## HfTi2CN2 (space group P-3m1)
PET-OMat-S (machine-learned potential) results
elastic tensor component C44: 172.2 GPa
Poisson's ratio (Hill): 0.227
longitudinal acoustic velocity (polycrystalline average): 7.542 km s⁻¹
shear sound speed (polycrystalline): 4.481 km s⁻¹
Debye temperature ΘD from the average sound velocity: 672.5 K

## hcp Sc (space group P63/mmc)
DFT (LDA) results
cell volume per atom: 22.5 Å³ per atom
measured: volume 25.00 Å³/atom (diffraction)

## loellingite iron diarsenide, under 10 GPa
DFT-PBEsol results
maximum first-shell bond length around iron: 2.316 Å
(V − V0)/V0: -5.396 %

## wurtzite cadmium selenide
PET-OMAD-S (machine-learned potential) results
isotropic shear modulus μ (Hill approximation): 14.21 GPa
Young's modulus (Voigt–Reuss–Hill average): 39.03 GPa
elastic tensor component C11: 70.72 GPa
elastic tensor component C12: 44.69 GPa
elastic tensor component C13: 37.22 GPa
elastic tensor component C33: 82.00 GPa
measured: shear modulus 15.29 GPa (polycrystal, 295 K, from pulse-echo speeds of sound), Young's modulus 50 GPa, C11 74.1 GPa (hexagonal, single crystal, constant electric field), C12 46.1 GPa, C13 39.3 GPa (single crystal, 298 K), C33 84.5 GPa (wurtzite)

## TiTa2VC4 (space group P4/mmm)
MACE-MPA-0 (machine-learned potential) results
E_f: -0.71 eV per atom

## c-boron nitride, -0.5% (111) biaxial strain
HSE06@PBE results
theoretical E_gap: 5.86 eV
measured: unstrained BN (zincblende, F-43m): band gap 6.4 eV (300 K, indirect)

## cesium hexafluorobromate (CsBrF6) (space group R-3)
DFT-PBEsol results
remark: without LO-TO splitting
highest phonon wavenumber at q = 0 (without LO–TO splitting): 552 1/cm
measured: highest zone-centre phonon 562 cm⁻¹ (powder, Raman)

## nickeline (nickel arsenide) (space group P63/mmc), under 8 GPa
DFT-PBEsol results
Debye temperature ΘD from the average sound velocity: 377.3 K